Calculated properties

[GGA-PBEsol] corundum-type In₂O₃(0001) surface, t_film = 4.8 Å: ionisation energy = 5.65 eV [expt.: In2O3 (Ia-3): ionisation energy = 8.15 eV]
[r2SCAN+rVV10] rhombohedral Bi₂Se₃, freestanding sheet, 3 monolayers: ionisation energy = 5.69 eV
[HSE06@PBE] rock salt KCl(110) surface (No. 225), t_film = 13.3 Å: ionisation energy = 6.81 eV [expt.: KCl (Fm-3m): ionisation energy = 8.6 eV (slow-electron absorption)]
[HSE06@PBE] InAlN₂(010) surface (No. 26), t_film = 11.5 Å: ionisation energy = 6.04 eV